Calculations on PbSiGe₂ (P4̄m2, No. 115) with DFT (r2SCAN) yield a density of states within about 0.4 eV of the Fermi level of 0.096 states/eV per atom.
With DFT-PBEsol, we obtain for FeMn2Ni (P2/m) (remark: doubtful) a magnetic moment of 0.30 μB/atom.
With DFT-PBE, we obtain for Sr2FeSO6 (Fm-3m) a magnetic moment of 0.40 μB/atom.
Calculations on Cu₂GaAlO₄ (P3̄m1, No. 164) (+1% isotropic strain within the (0001) plane) with PBE0 yield a calculated smallest direct gap of 4.724 eV.
Calculations on Ge₂Si (P3m1, No. 156) (uniaxial strain ε = -2% along [112̄0]) with DFT (r2SCAN) yield a lattice constant a of 3.929 Å, a lattice constant c of 19.55 Å, a density of 4.463 g/cm³, a mean distance to the nearest neighbour of 2.396 Å, a shortest distance from Si to its first shell of neighbours of 2.371 Å and a longest distance from Si to its first shell of neighbours of 2.415 Å.
With PET-OMAD-S (machine-learned potential), we obtain for YGaAlN₃ (P2₁, No. 4) (uniaxial strain ε = +0.8% along [010]) a volume of 12.8 Å³/atom.
With DFT-PBE, we obtain for Hf₂ZrSnO₈ (Amm2, No. 38) (remark: without LO-TO splitting) a highest zone-center phonon of 681 cm-1.
With optB88-vdW, we obtain for Mg2Cu5 (I4/mmm) (-1.5% biaxial strain in the (001) plane) a calculated band gap of 0.00 eV.
When Ag3In (alloy, P63/mmc) is measured, the Young's modulus is 82.3 GPa (303 K, nanoindentation). With PET-OMAD-S (machine-learned potential), we obtain for L12 Ag₃In a shear modulus (Hill average) of 21.01 GPa, a Young's modulus (Hill average) of 58.64 GPa, an elastic constant C11 of 108.6 GPa, an elastic constant C12 of 86.50 GPa, an elastic constant C44 of 32.20 GPa and a Poisson's ratio (Hill average) of 0.396.
With DFT-PBE, we obtain for RhCo (P6̄m2, No. 187) a magnetic moment of 1.22 μB/atom.
Calculations on Zr₄Se₃S₅ (Cm, No. 8) with DFT (LDA) yield a calculated smallest direct gap of 0.460 eV.
Calculations on CdZnTe2 (R3m) with DFT (LDA) yield a lattice constant a of 4.386 Å, a lattice constant c of 21.64 Å, a density of 5.984 g/cm³ and a mean distance to the nearest neighbour of 2.649 Å.